Calculated properties

Formula; Space group; Functional; ΔE_f [eV/atom]; experiment
trigonal In3Pd2; P-3m1, No. 164; N12; -0.5; formation enthalpy -285 kJ/mol, or -0.5908 eV/atom (300 K, high-temperature direct drop calorimetry)
orthorhombic Ru2Mn2YLaP4; C222, No. 21; HSE06; -0.7; -
tetragonal BiCa2K2As; P4mm, No. 99; rMS-RPBEl; -0.8; -
tetragonal PtRh2Mo3; P4/mmm, No. 123; PBEsol; -0.2; -
tetragonal NiPt2Fe; P4/mmm, No. 123; optPBE-vdW; -0.2; -
monoclinic Zn5S2SeTe2; Cm, No. 8; r2SCAN; -0.8; -
trigonal Bi6Ga5In; P3m1, No. 156; r2SCAN+D3(BJ)+SOC; 0.0; -
hexagonal IrNbGe; P-6m2, No. 187; mBEEF; -0.6; -
Cu2ZrSe3; C2/m; PET-OMat-S (machine-learned potential); -0.8; -
double perovskite NbLa2LiO6; -; MACE-MPA-0 (machine-learned potential); -3.2; -
Ba4Se3Te; I4/mmm; r2SCAN; -2.3; -
cubic PdCs2H6; Fm-3m, No. 225; PET-OMAD-S (machine-learned potential); -0.3; -